Calculated properties

r2SCAN gives L10 ZnPd an atomic volume of 13.9 Å3/atom. When ZnPd (P4/mmm) is measured, the volume is 14.06 Å³/atom (diffraction).
r2SCAN predicts that PbMn$_2$O$_6$ (lead manganese oxide) (P$\bar{3}$1m) has an atomic volume of 10.7 Å3/atom.
r2SCAN+rVV10 gives Ba3BiBO3 (P63/mmc) an atomic volume of 24.9 Å3/atom.
r2SCAN predicts that intermetallic Sc$_3$Ag$_4$ (I4/mmm) has an atomic volume of 19.5 Å3/atom.
r2SCAN predicts that Rb$_2$LiScF$_6$ (rubidium lithium scandium fluoride) (Fm$\bar{3}$m) has an atomic volume of 14.4 Å3/atom.
r2SCAN predicts that pyrite-type GeN$_2$ has an atomic volume of 8.6 Å3/atom.
r2SCAN predicts that intermetallic KNi$_2$In$_9$ (P6/mmm) has an atomic volume of 23.9 Å3/atom. Experimentally, it has a volume of 23.64 Å³/atom (293 K, diffraction).
r2SCAN+U gives Na$_3$V$_3$O$_8$ (sodium vanadium oxide) (C2/c) an atomic volume of 12.5 Å3/atom.
r2SCAN predicts that Zn$_2$SiO$_4$ phase II has an atomic volume of 11.3 Å3/atom. As measured, Zn2SiO4 (R-3) has a volume of 12.46 Å³/atom (diffraction).
r2SCANh gives CaNb$_6$O$_{16}$ (calcium niobium oxide) (Amm2) an atomic volume of 12.6 Å3/atom.
r2SCANh gives MgZnS2 (P-4m2) an atomic volume of 21.1 Å3/atom.
r2SCAN predicts that LaMnFeSi$_2$ (lanthanum manganese iron silicide) (I$\bar{4}$m2) has an atomic volume of 17.7 Å3/atom.